Computed values

- Mn3Sn (No. 221): r²SCAN+SOC (remark: not the ground state) magnetic moment 2.8 μB/atom
- Zn8SeS3Te4 (C2): HSE electron effective mass 0.15 m_e
- AuCrS2 (No. 13): r²SCAN (remark: not the ground state) transverse speed of sound in a polycrystal 2.293 km/s, elastic Debye temperature 287.5 K
- Hf3Ir (No. 223): LAK density of states within about 0.2 eV of the Fermi level 1.086 states/eV per atom
- ordered GaP0.5As0.5 (No. 8): GGA-PBEsol lowest optical phonon at the zone centre (negative if imaginary) 63.47 cm⁻¹
- PbCuF4 (No. 12): GGA-PBEsol calculated band gap 0.8 eV
- VPtSe2Te2 (No. 187): rev-vdW-DF2 volume 23 Å³/atom
- Co4STe3 (P4mm): r²SCAN+rVV10 formation energy -0.1 eV/atom
- AlGa5N5As (No. 156), at 3 GPa: r²SCAN (remark: doubtful: the k-mesh, or the interpolation on it, may be too coarse) density of states within about 0.4 eV of the Fermi level 0.082 states/eV per atom
- Sr4Mg5La (No. 123): GGA-PBEsol density of states within about 0.2 eV of the Fermi level 0.886 states/eV per atom, shear modulus (Hill average) 14.90 GPa, Young's modulus (Hill average) 36.92 GPa, elastic constant C11 33.65 GPa, elastic constant C12 19.96 GPa, elastic constant C13 18.04 GPa
- WCo3Al2 (P4/mmm): MACE-MPA-0 (machine-learned potential) volume 12 Å³/atom
- ZrMn2Cd3 (No. 123): optB88-vdW calculated band gap 0.0 eV
- CeReIn5 (P4/mmm): MACE-MPA-0 (machine-learned potential) (remark: without LO-TO splitting) highest zone-center phonon 168 cm-1
- Sc6As3Sb2Bi (No. 12): SevenNet-0 (machine-learned potential) volume 23 Å³/atom
- A-type lutetium sesquioxide (No. 164): HSE calculated band gap 5.6 eV [measured: Lu2O3 (Ia-3): band gap 5.5 eV (optical edge)]
- ordered K1.5Rb1.5H2Br (No. 5): PBEsol+D3(BJ) (remark: doubtful) hole mass (harmonic mean over directions) 2.813 m_e
- Zr3Pd2Ni2Bi2Sb2 (No. 6): HSE calculated band gap 0.0 eV
- IrO2 (Pa-3): rSCAN density of states within about 0.4 eV of the Fermi level 0.620 states/eV per atom
- ordered Sn0.1875Ge0.4375Si0.375 (No. 160): MACE-MPA-0 (machine-learned potential) elastic constant C44 29.09 GPa, Poisson's ratio (Hill average) 0.296, Vickers hardness (empirical estimate) 4.937 GPa, longitudinal speed of sound in a polycrystal 5.048 km/s, transverse speed of sound in a polycrystal 2.719 km/s, elastic Debye temperature 312.2 K
- Ba2LaSbO6 (No. 225): GGA-PBEsol electron effective mass 0.45 m_e
- Hf2TiPd4P4 (No. 6), -1.5% uniaxial strain along [001]: GAM energy relative to the unstrained cell 2.987 meV/atom, uniaxial stress, positive in tension -3.861 GPa
- YPdAu4 (No. 160): SG4 volume 18 Å³/atom
- In2GaAlAs4 (I-42m): GGA-PBEsol volume 25 Å³/atom
- In3GaAl3P7 (R3m), -2% biaxial strain in the (0001) plane: MACE-MPA-0 (machine-learned potential) energy relative to the unstrained cell 9.905 meV/atom, mean in-plane stress, positive in tension -3.500 GPa